Computed values

Task: estimate the mBEEF result for PbBr4 (C2/c) (at 8 GPa).
Answer: harmonic mean of the directional hole effective masses 0.534 m_e

Q: What does HSE06 give for ScB2 (Cmcm, #63)?
A: The calculated band gap is 0.0 eV.
As measured, ScB2 (phase not stated) has a band gap of 0 eV (metallic, no gap).

Q: What does WC give for MgPb3Sn2Se6 (P3m1, #156) (+2% uniaxial strain along [11-20])?
A: The calculated band gap is 0.0 eV.

Q: What does LDA give for RuBi2 (Pnnm)?
A: The E_f is 0.1 eV/atom.

Q: What does HSE06 give for BeHgSnSe4 (I-4, #82)?
A: The electron band mass is 0.15 m_e.

Task: estimate the r²SCAN result for ZnCN2 (R-3m, #166).
Answer: volume 11 Å^3/atom
Experiment gives ZnCN2 (I-42d) a volume of 13.16 Å³/atom (293 K, diffraction).

Task: estimate the PET-OMat-S+D3(BJ) (machine-learned potential) result for AuScBrI3 (P1).
Answer: incompressibility 9 GPa

Task: estimate the HSE06 result for CoNi4Cu4In3 (P3m1, #156) (at 3 GPa).
Answer: electronic density of states near the Fermi level (within about 0.4 eV) 0.323 states/eV per atom, spin polarization near EF -12.07 % and highest spin magnetic moment among all atomic sites 2.139 Bohr magnetons